Calculated properties

HfTi$_2$ (space group P6/mmm, hexagonal)
functional: DFT-r2SCAN
volume per atom: 19.2 Å3/atom

Zr2CI2 (space group P-3m1)
functional: r2SCAN+rVV10
net magnetization: 0.00 μB/atom

CaPbTi2O6 (space group R3)
functional: DFT-HSE06
calculated electronic band gap: 3.53 eV

SrAu (space group Pnma, orthorhombic)
functional: DFT-PBEsol
volume per atom: 28.3 Å3/atom
measured: SrAu (P21/m): volume = 29.10 Å³/atom (diffraction)

Li2BiO2(OH) (space group Pm)
functional: r2SCAN+D4
smallest energy separation to the next band among states near the valence band maximum: 1.16 eV
lowest hole effective mass in any crystal direction: 0.39 m_e
hole effective mass in the heaviest direction: 28.18 m_e
energy separation between the highest and second-highest valence bands at the VBM k-point: 1.32 eV
avg. intralayer hole eff. mass: 0.52 m_e

Cs$_2$BaCdSb$_2$ (space group Pmc2$_1$, orthorhombic)
functional: r2SCAN+rVV10
theoretical density: 5.39 g/cm^3
energy relative to competing phases: -6 meV per atom
energy of cohesion: 2.58 eV/atom

calcium metaborate (CaB$_2$O$_4$) (space group C2/c, monoclinic)
functional: DFT-r2SCAN
volume per atom: 11.0 Å3/atom
measured: CaB2O4 (Pccn): volume = 10.35 Å³/atom (diffraction)

KNO2F(NO3) (space group Amm2)
functional: DFT-r2SCAN
volume per atom: 15.3 Å3/atom

TlBiF4 (space group R-3m)
functional: DFT-r2SCAN
theoretical density: 7.39 g/cm^3
energy of cohesion: 3.67 eV/atom

Ca2Si (space group Fm-3m)
functional: a calculation of effective masses (r2SCAN on HSE06's structure, without spin-orbit coupling)
splitting between the spin-up and spin-down valence band maxima: 0.00 eV
larger of the average electron and hole effective masses in r2SCAN: 2.21 m_e

ordered Zr$_{0.5}$Ti$_{0.5}$SeS$_2$ (space group Pm, monoclinic)
functional: r2SCAN+rVV10, averaged at 300 K
mean hole effective mass m$_h$*: 1.25 m_e

demicheleite-(Br) (bismuth sulfobromide) (space group Pnma, orthorhombic)
functional: r2SCAN+rVV10
calculated direct band gap: 2.34 eV
measured: BiSBr (Pnma): smallest direct gap = 1.97 eV (nanostructure, diffuse reflectance)

SrCdAsH (space group P3m1)
functional: DFT-r2SCAN
maximum piezoelectric coupling k² of a plate's thickness-extension mode: 19.0 %
max. longitudinal piezoelectric d coefficient: 34.8 pC/N
highest longitudinal piezoelectric stress constant: 1.34 C/m2
maximum effective transverse piezoelectric coefficient e$_{31}$,f: 0.77 C/m2
max. g$_{33}$ over all orientations: 162.0 mV m/N
maximum piezoelectric energy-harvesting FOM (e$_{31}$,f)²/(ε_0ε_r): 3.6 GPa

Cu3SbSe4 (space group I-42m)
functional: DFT-r2SCAN
theoretical density: 5.76 g/cm^3
energy relative to competing phases: -13 meV per atom
energy of cohesion: 3.28 eV/atom
D(E$_F$): 0.24 per eV per atom
measured: density = 6 g/cm³ (298 K, pycnometric)

ScRuSb (space group F-43m)
functional: DFT-PBEsol
theoretical density: 7.31 g/cm^3
D(E$_F$): 1.33 per eV per atom

cesium selenocyanate (CsSeCN) (space group P4mm, tetragonal)
functional: DFT-HSE06
calculated direct band gap: 4.20 eV

Sr$_2$AgBiS$_4$ (space group Cmmm, orthorhombic)
functional: DFT-r2SCAN
heat of formation: -1.37 eV/atom

Sn$_2$(BO$_3$)Cl (space group P321, trigonal)
functional: r2SCAN with spin-orbit coupling
Rashba parameter at the conduction band minimum (r2SCAN): 0.29 eV Å
fraction of the CBM spin texture along a single axis (r2SCAN): 98 %
overall proportion of CBM spin polarization along one axis from r2SCAN: 97 %
ΔE$_{valley}$ (VBM, r2SCAN): 0.000 meV

ScZnGeP (space group P4/nmm, tetragonal), wavelength: 1550, thickness: 10
functional: PBEsol, for the best-conducting or the mean polarisation
energy ħω_pl of the lowest plasma resonance (highest-conductivity or mean polarisation): 17.03 eV

PtPo$_2$ (space group P-3m1, trigonal)
functional: linear response in PBEsol
λ$_{ep}$: 0.39

Sc$_2$MoO$_6$ (space group P312, trigonal)
functional: r2SCAN+rVV10 with independent particles and HSE06's gap, at long wavelengths
static birefringence Δn (IPA): 0.084
static refractive index in the independent-particle approximation: 2.35

Re$_2$TcSi$_2$ (space group I4/mmm, tetragonal)
functional: DFT-r2SCAN
theoretical density: 13.28 g/cm^3
energy relative to competing phases: 40 meV per atom
energy of cohesion: 6.39 eV/atom
D(E$_F$): 0.30 per eV per atom

GaHf$_2$NbO$_8$ (space group I-4, tetragonal)
functional: DFT-r2SCAN
theoretical density: 8.37 g/cm^3
energy relative to competing phases: 12 meV per atom
energy of cohesion: 6.90 eV/atom

Li2HgGeO4 (space group I-42m)
functional: DFT-r2SCAN
theoretical density: 6.20 g/cm^3
energy of cohesion: 4.04 eV/atom